Simulation summary

rock-salt silver(I) chloride [Fm3̄m], at p = 4 GPa by DFT (LDA) => elastic constant C44 1.53 GPa, Poisson's ratio (Hill average) 0.454 [lab value: AgCl (Fm-3m): C44 = 6.89 GPa (at a low temperature, from ultrasonic speeds of sound, on a single crystal); AgCl (cerargyrite, Fm-3m) at ambient pressure: Poisson's ratio = 0.41]
Na₂AuSn [F4̄3m] by DFT-PBEsol => elastic constant C44 23.02 GPa, Poisson's ratio (Hill average) 0.327, longitudinal speed of sound in a polycrystal 3.038 km/s, transverse speed of sound in a polycrystal 1.540 km/s, elastic Debye temperature 186.3 K
TiMoCu₂ [P4mm] by EAM (force field) (remark: doubtful: it relaxed to a cell whose proportions differ from the given one's by over 8%) => elastic constant C44 80.80 GPa, Poisson's ratio (Hill average) 0.304, longitudinal speed of sound in a polycrystal 5.133 km/s, transverse speed of sound in a polycrystal 2.725 km/s, elastic Debye temperature 370.8 K
TaNb₂C₃ [P3̄m1] by PET-MAD-S 1.6 (machine-learned potential) => elastic constant C44 184.0 GPa, Poisson's ratio (Hill average) 0.269, longitudinal speed of sound in a polycrystal 6.446 km/s, transverse speed of sound in a polycrystal 3.624 km/s, elastic Debye temperature 535.5 K
MgZn₂Te₃ [I4̄m2] by PET-OMAD-S (machine-learned potential) => elastic constant C44 23.25 GPa, Poisson's ratio (Hill average) 0.318, longitudinal speed of sound in a polycrystal 3.665 km/s, transverse speed of sound in a polycrystal 1.894 km/s, elastic Debye temperature 203.8 K
InGaN₂ [R3m], uniaxial strain ε = +1% along [0001] by DFT-PBEsol => elastic constant C44 58.72 GPa, energy relative to the unstrained cell 0.989 meV/atom, uniaxial stress, positive in tension 2.735 GPa, Poisson's ratio (Hill average) 0.298, longitudinal speed of sound in a polycrystal 6.112 km/s, transverse speed of sound in a polycrystal 3.276 km/s
rutile germania by DFT-PBEsol => elastic constant C44 142.0 GPa, highest zone-centre vibration of the computed cell 817.1 cm⁻¹, Poisson's ratio (Hill average) 0.258, longitudinal speed of sound in a polycrystal 8.136 km/s, transverse speed of sound in a polycrystal 4.649 km/s, elastic Debye temperature 728.1 K [lab value: C44 = 161.5 GPa (rutile structure, 298 K), Poisson's ratio = 0.26 (tetragonal, isotropic average), longitudinal speed of sound = 8.56 km/s (rutile, 293 K, Hill average of single-crystal elastic constants, ultrasonic pulse), transverse speed of sound = 4.9 km/s (rutile, 298 K), Debye temperature = 870 K (tetragonal)]
LiCoSe2 [R-3m] by PET-OMAD-S (machine-learned potential) => elastic constant C44 20.55 GPa, Poisson's ratio (Hill average) 0.272, longitudinal speed of sound in a polycrystal 4.190 km/s, transverse speed of sound in a polycrystal 2.345 km/s, elastic Debye temperature 307.3 K